compound & symmetry & case & functional & remark & result & lab value \\
\hline
TiMo & Cmmm & - & DFT-PBE & - & lowest optical-branch frequency at the BZ center (negative for an imaginary mode) 169.0 cm-1 & - \\
rock-salt PbTe & Fm-3m & +2% uniaxial strain along [001], other dimensions held & LDA+SOC & - & computed E$_{g}$ 0.23 eV & unstrained PbTe (rock salt, Fm-3m): band gap = 0.32 eV (300 K) \\
PbCdSeTe & R3m & at 1.5 GPa & DFT-r2SCAN & - & volume per atom 27.9 Å^3/atom & - \\
AsGaInP & P3m1, No. 156 & - & PET-OMat-S (machine-learned potential) & - & lowest optical-branch frequency at the BZ center (negative for an imaginary mode) 49.71 cm-1 & - \\
C$_{2}$GeSi & P$\bar{6}$m2, No. 187 & - & DFT (LDA) & - & volume per atom 14.3 Å^3/atom & - \\
LiAu2CuSe2 & P-6m2 & - & DFT-PBEsol & - & mass per unit volume 10.53 g/cm3; mean nearest-neighbor separation 2.661 Å; cell length a 4.540 Å; lattice parameter c 5.499 Å; average of the 14 shortest interatomic distances from the Au site 2.930 Å & - \\
half-Heusler IrMnSb & - & +1.2% [001] uniaxial strain & TPSS & - & total magnetic moment per atom 1.02 μ_B/atom & unstrained IrMnSb (C1_b half-Heusler, F-43m): saturation moment per atom = 1.27 μB \\
tantalum niobium carbide (Ta$_{2}$NbC$_{3}$) & P$\bar{6}$m2, No. 187 & in the unit cell of Ta$_{2}$NbN$_{3}$ & r2SCAN+rVV10 & - & density of electronic states g(E) within roughly 0.2 eV on either side of the Fermi level 0.709 states/eV per atom & - \\
GaAl2B3N6 & P3m1 & at 2 GPa & r2SCAN+rVV10 & - & cell length a 2.788 Å; lattice parameter c 14.43 Å; mass per unit volume 4.105 g/cm3; mean nearest-neighbor separation 1.718 Å; shortest bond length from N to its first coordination sphere 1.572 Å; longest N bond length in the first coordination shell 1.940 Å & - \\
ZnHgTe2 & R3m & +2% biaxial strain in the (0001) plane, other dimensions held & PET-OMAD-S (machine-learned potential) & without LO-TO splitting & highest phonon wavenumber at q = 0 (without LO–TO splitting) 167 cm-1 & - \\
hafnium zirconium titanium silicide (Hf$_{2}$ZrTiSi$_{4}$) & Pm, No. 6 & - & DFT-r2SCAN & - & heat of formation -0.85 eV atom⁻¹ & - \\
sodium cobalt chromium oxide (Na$_{2}$CoCrO$_{4}$) & P$\bar{3}$m1, No. 164 & - & DFT-PBEsol & - & total magnetic moment per atom 0.38 μ_B/atom & - \\
cadmium zinc oxide (CdZnO$_{2}$) & R3m, No. 160 & - & r2SCAN+rVV10 & - & volume per atom 13.7 Å^3/atom & - \\
In5P4Sb & R3m & +1% biaxial strain in the (11-20) plane & GFN1-xTB (tight binding) & - & strain energy E$_{s}$ 1.302 meV/atom; mean in-plane stress (negative in compression) 0.999 GPa & - \\
BaPbTi2O6 & Imm2 & -1.5% biaxial strain in the (001) plane, other dimensions held & DFT-PBE & - & mean in-plane stress (negative in compression) -5.120 GPa & - \\
NiAs-type ScTe & - & +1% (0001) biaxial strain & DFT-PBEsol & - & lowest optical-branch frequency at the BZ center (negative for an imaginary mode) 119.8 cm-1 & - \\
cadmium manganese selenide (CdMn$_{3}$Se$_{4}$) & P3m1, No. 156 & +0.8% (0001) biaxial strain & PBE0 & - & total magnetic moment per atom 1.88 μ_B/atom & - \\
vanadium sulfide (VS$_{2}$) & - & ultrathin sheet, +3% equibiaxial in-plane strain & DFT-r2SCAN & - & ionisation energy 6.30 eV & - \\
Ge$_{4}$Se$_{3}$Te & R3m, No. 160 & +3.6% [0001] uniaxial strain & DFT-PBEsol & doubtful & strain energy E$_{s}$ 3.611 meV/atom & - \\
TiMn$_{5}$Sn$_{2}$ intermetallic & Amm2, No. 38 & - & RPBE & doubtful & density of electronic states g(E) within roughly 0.2 eV on either side of the Fermi level 0.785 states/eV per atom; DOS spin polarization near E$_{F}$ -15.45 %; highest spin moment of any atom 2.495 Bohr magnetons & - \\
NaLaZr2O6 & Cmmm & - & DFT-PBE & doubtful & heat of formation -3.13 eV atom⁻¹ & - \\
GeN$_{4}$Si$_{2}$ & R3m, No. 160 & - & HSE03 & - & computed lowest direct bandgap 3.638 eV & - \\
monoclinic AlNbO4 & C2/m & - & RPBE & doubtful & electron effective mass 1.40 m_0 & - \\
BiInO$_{2}$S & I4mm, No. 107 & - & DFT (LDA) & - & volume per atom 16.0 Å^3/atom & - \\
indium gallium zinc oxide (InGaZnO$_{4}$) & R3m, No. 160 & +1.5% [1$\bar{1}$00] uniaxial strain & PET-OMat-S (machine-learned potential) & - & strain energy E$_{s}$ 1.251 meV/atom; axial stress under uniaxial loading (tensile positive) 2.217 GPa & - \\
nickel telluride (NiTe$_{2}$) & Pa$\bar{3}$, No. 205 & - & DFT-PBE & - & computed E$_{g}$ 0.00 eV & NiTe2 (P-3m1): band gap = 0 eV (a metal, no gap) \\
zirconium titanium vanadium silicide (ZrTiVSi$_{3}$) & Amm2, No. 38 & +1.5% shear, axes [001] and [010] & DFT-PBEsol & - & density of electronic states g(E) within roughly 0.2 eV on either side of the Fermi level 0.474 states/eV per atom; strain energy E$_{s}$ 1.227 meV/atom; σ$_{shear}$ 1.734 GPa & - \\
Ti3V3Al2C4 & P3m1 & - & MACE-MPA-0 (machine-learned potential) & - & volume per atom 11.7 Å^3/atom & - \\
strontium calcium oxide (Sr$_{2}$CaO$_{3}$) & P$\bar{3}$m1, No. 164 & +1.2% (0001) biaxial strain & DFT-PBE & - & volume per atom 16.7 Å^3/atom & - \\
elpasolite Cl$_{6}$Cs$_{2}$LaNa & - & - & DFT-r2SCAN & - & volume per atom 33.2 Å^3/atom & - \\
Pb$_{4}$S$_{2}$SeTe & Pm, No. 6 & +2.25% biaxial (100) strain at constant perpendicular cell length & rev-vdW-DF2 & - & mean nearest-neighbor separation 2.934 Å; shortest bond length from S to its first coordination sphere 2.835 Å; longest S bond length in the first coordination shell 3.346 Å & - \\
tungsten molybdenum telluride (WMoTe$_{4}$) & Pm, No. 6 & - & PBE+D3(BJ) & - & shortest bond length from Te to its first coordination sphere 2.688 Å; longest Te bond length in the first coordination shell 2.813 Å & - \\